* CuZr2Ge2 (space group C2/m): r2SCAN V/N 17.2 Å³ per atom
* WLu2O6 (space group P2/c): HSE06 V/N 12.0 Å³ per atom [measured: volume = 11.96 Å³/atom (300 K, diffraction)]
* Sc2SiS (space group Cmcm): r2SCAN V/N 17.9 Å³ per atom
* dithallium triselenide (Tl2Se3) (space group C2/c): r2SCAN V/N 28.9 Å³ per atom
* NiFe7 (space group Im-3m): r2SCAN V/N 11.6 Å³ per atom
* Tm2Cr2C3 (space group C2/m): r2SCAN V/N 12.9 Å³ per atom
* Al2MnSi (space group P63/mmc): r2SCAN V/N 13.7 Å³ per atom
* InZn3Sc4 (space group R-3m): r2SCAN V/N 19.5 Å³ per atom
* Cu2La (space group P6/mmm): r2SCAN V/N 20.6 Å³ per atom [measured: volume = 20.81 Å³/atom (diffraction)]
* Al6Fe5 (space group Immm): r²SCAN+rVV10 V/N 13.2 Å³ per atom
* Ag3Na8 (space group R-3m): r²SCAN+rVV10 V/N 25.4 Å³ per atom
* Ag2CeK2S4 (space group C2/m): r²SCAN+rVV10 V/N 24.0 Å³ per atom